Q: What does r²SCAN give for MgHfRhCu (F-43m)?
A: The volume is 15.9 Å³ per atom.

Task: estimate the r2SCAN+rVV10 result for KAgTiSe3 (P21/m).
Answer: volume 23.8 Å³ per atom

Q: What does r²SCAN give for HfTaB2 (Amm2)?
A: The volume is 12.0 Å³ per atom.

Q: What does r²SCAN give for In14GaSn (P4/mmm)?
A: The volume is 25.9 Å³ per atom.

Q: What does r2SCAN+rVV10 give for Ba6Ge2NF (P21/c)?
A: The volume is 31.6 Å³ per atom.

Q: What does r²SCAN give for Ni2Pd2Pt5 (C2/m)?
A: The volume is 14.4 Å³ per atom.

Task: estimate the r²SCAN result for Gd2VO4(PO4) (I-4m2).
Answer: volume 13.1 Å³ per atom

Task: estimate the r²SCAN result for CaZn4Ge2 (P2/m).
Answer: volume 17.7 Å³ per atom

Q: What does r²SCAN give for Na4Ce3PuS8 (R-3m)?
A: The volume is 24.6 Å³ per atom.

Task: estimate the r2SCAN+rVV10 result for Tl3Mg2Cl7 (Cmmm).
Answer: volume 24.9 Å³ per atom

Task: estimate the r2SCAN+rVV10 result for MoAt3 (P63/mcm).
Answer: volume 38.7 Å³ per atom

Q: What does r2SCAN+rVV10 give for CsZnUSe3 (Cmcm)?
A: The volume is 31.2 Å³ per atom.

Measurements on C4H8AgNO3S2 (P21/c) find a volume of 11.59 Å³/atom (296 K, diffraction).
Task: estimate the r2SCAN+rVV10 result for C4H8AgNO3S2 (P21/c).
Answer: volume 10.9 Å³ per atom

Q: What does r2SCAN+rVV10 give for CaLaN (P4/nmm)?
A: The volume is 24.6 Å³ per atom.

Q: What does r2SCAN+U+rVV10 give for CsMgVI6 (C2)?
A: The volume is 44.2 Å³ per atom.

Q: What does r2SCAN+rVV10 give for RbPa2Br11 (I4/mcm)?
A: The volume is 42.8 Å³ per atom.

Q: What does r²SCAN give for ordered Zr0.75Ti0.25Si (Pm)?
A: The volume is 17.0 Å³ per atom.

Task: estimate the r²SCAN result for Sc2NbC2 (C2/c).
Answer: volume 14.7 Å³ per atom

Task: estimate the r²SCAN result for Ba6PtCu (R-3).
Answer: volume 51.6 Å³ per atom

Task: estimate the r²SCAN result for YPt2Ge3 (C2/m).
Answer: volume 18.3 Å³ per atom

Task: estimate the r2SCAN+rVV10 result for FrNa2NbSe4 (I-42m).
Answer: volume 33.1 Å³ per atom

Task: estimate the r²SCAN result for KBa2Ta3O10 (P4/mmm).
Answer: volume 15.3 Å³ per atom

Q: What does r²SCAN give for YAu4Bi (P6/mmm)?
A: The volume is 21.5 Å³ per atom.

Task: estimate the r2SCAN+rVV10 result for LiAcCl4 (I41/a).
Answer: volume 25.9 Å³ per atom